Calculated properties

Na7Al3O8 (P-1); HSE06+D3(BJ); theoretical maximum gap around the Fermi energy 4.525 eV; theoretical energy gap between occupied and unoccupied states 4.525 eV
Ni3Fe3O8 (R-3m, no. 166); DFT-PBEsol (remark: doubtful); ΔHf -1.1 eV per atom
hafnium titanate (HfTiO4) (P2_12_12, no. 18), (0 1 0) surface, thickness t = 7.6 Å; DFT-PBEsol; theoretical minimum vertical band gap 2.635 eV
Sc4Ti3O12 (R-3); rigid-ion Morse (force field); V/N 11 Å³ per atom
SnAl2Zn3O8 (Cm, no. 8), neutral Va_O (site 8 of 8), calculated in a cell of 28 atoms; DFT-r2SCAN; mean outward displacement of first-shell atoms from the defect site -0.108 Å; largest host-atom relaxation distance 0.279 Å
tungsten phosphide (WP) (P-6m2, no. 187), neutral Va_W, 36-atom supercell, W-rich conditions; MACE-MPA-0 (machine-learned potential); formation energy E_f 1.0 eV
NiWO4 (P2/c); DFT (LDA); theoretical bandgap 0.0 eV; vs observed: band gap = 2.97 eV (wolframite)
CdI2O6 (P2_12_12_1, no. 19), nanosheet, 1 layer thick; SevenNet-0+D3(BJ) (machine-learned potential); energy of cleavage 0.8 J m-2
Cu2Al3 (P-3m1), Pt substituting for Cu, 1 in 12; DFT-PBEsol; N(E) within ~0.4 eV of EF 0.262 states/eV per atom
NaBiO2 (P21/m), (001) surface, 19.4 Å film; HSEsol (remark: doubtful: the cells may differ in a second way, such as a distortion that only some of them made, so their differences needn't come from the stated change); theoretical minimum vertical band gap 2.911 eV
Heusler MnNi2Sb (Fm-3m); DFT-PBE; net magnetization 1.0 μB per atom; vs observed: saturation moment per atom = 0.8175 μB (low-temperature magnetization)
zirconium disilicide (ZrSi2) (Cmcm, no. 63), +1.2% biaxial strain in the (001) plane; DFT-PBE; unit-cell edge length a 3.750 Å; unit cell dimension b 14.98 Å; lattice parameter c 3.653 Å; vs observed: ZrSi2 (Cmcm): a = 3.706, b = 14.735, c = 3.672 Å (diffraction, on the paper's own axes)
aluminum antimonide (AlSb) (R-3m, no. 166), nanosheet, 2-layer stack; PBE+D3(BJ); electron work function 4.1 eV; vs observed: AlSb (zincblende, F-43m): work function = 4.86 eV
LuRbSe2(11-20) surface (R-3m, no. 166), thickness t = 8.3 Å; DFT-PBE; γ_surf 0.4 J m-2
CdYCsN2 (P-4m2, no. 115); PW91; theoretical bandgap 0.2 eV
Ge2Sb2S5 (P-3m1, no. 164), nanosheet, 2-layer stack; r²SCAN+rVV10; theoretical minimum vertical band gap 0.623 eV